Computed values

In experiments on O2Zr (tetragonal, P42/nmc), the smallest direct gap is 5.87 eV (film, nanostructure, 5 nm layers in Al2O3 nanolaminate, Al2O3 absorption subtracted, optical transmission and reflection).
Q: What does DFT (LDA) give for O2Zr (space group #137)?
A: The theoretical smallest direct gap is 3.981 eV.

When unstrained GaInO4Zn (R-3m) is measured, the band gap is 3.5 eV (single crystal).
Q: What does MS2 give for GaInO4Zn (space group #160) (under biaxial strain of +1% in the (0001) plane)?
A: The theoretical smallest direct gap is 1.273 eV.

As measured, NY (Fm-3m) has a smallest direct gap of 1.45 eV (powder, optical absorption edge).
Q: What does B3PW91 give for rocksalt NY?
A: The theoretical smallest direct gap is 1.825 eV.

Task: estimate the HSE06@PBE result for cubic Br6K2Sn (space group #225).
Answer: theoretical smallest direct gap 2.213 eV

Q: What does PBEsol+U give for AlCdInO4 (space group #160) (same cell size and shape as MgInAlO4)?
A: The theoretical smallest direct gap is 1.558 eV.

Experiment gives Cl6Cs2Zr (Fm-3m) an optical gap of 4.77 eV (nanostructure, UV-visible absorption onset).
Q: What does HSE06@PBE give for vacancy-ordered double perovskite Cl6Cs2Zr?
A: The theoretical smallest direct gap is 5.413 eV.

In the lab, CdS (F-43m) shows a band gap of 2.4 eV (zincblende, 300 K, direct).
Task: estimate the HSE03 result for zincblende CdS (space group #216).
Answer: theoretical smallest direct gap 1.933 eV

As measured, Cu2GaAlTe4 (alloy, I-42d) has a band gap of 1.65 eV (film, optical absorption).
Q: What does DFT-PBE give for Cu2GaAlTe4 (space group I-4) (-1.2% uniaxial strain along [100])?
A: The theoretical smallest direct gap is 0.545 eV.

Q: What does DFT-PBEsol give for FeSe3Th (space group #63) (remark: doubtful: the gap is so narrow that the bands may be crossed or inverted)?
A: The theoretical smallest direct gap is 0.093 eV.

Q: What does HSE06@PBE give for CdHgS4Zn2 (space group #8) (under biaxial strain of -2% in the (100) plane)?
A: The theoretical smallest direct gap is 1.838 eV.

As measured, Mg0.25Zn0.75O (alloy, wurtzite, P63mc) has a band gap of 3.8 eV (film, 300 K, optical absorption).
Q: What does PBE+D4 give for MgO4Zn3 (space group #156) (+2% uniaxial deformation along [0001], cell otherwise fixed)?
A: The theoretical smallest direct gap is 1.095 eV.

Task: estimate the PBEsol0 result for Al4N6ScY (space group #8).
Answer: theoretical smallest direct gap 4.588 eV

Task: estimate the PBE0@PBE result for CdMgTe4Zn2 (space group #8) (+2.25% equibiaxial strain in (001), other strain components zero).
Answer: theoretical smallest direct gap 2.363 eV

Q: What does GW (G0W0@PBE) give for Al4TeSeS2 (space group P3m1) (+1.5% biaxial strain in the (0001) plane)?
A: The theoretical smallest direct gap is 2.341 eV.

Task: estimate the PBE+D3(BJ) result for Sb2SSeTe (space group R3m) (-0.75% biaxial strain in the (0001) plane).
Answer: theoretical smallest direct gap 0.598 eV

Task: estimate the r2SCAN+rVV10 result for CdO2Zn (space group #160) (under biaxial strain of -0.5% in the (11-20) plane).
Answer: theoretical smallest direct gap 0.282 eV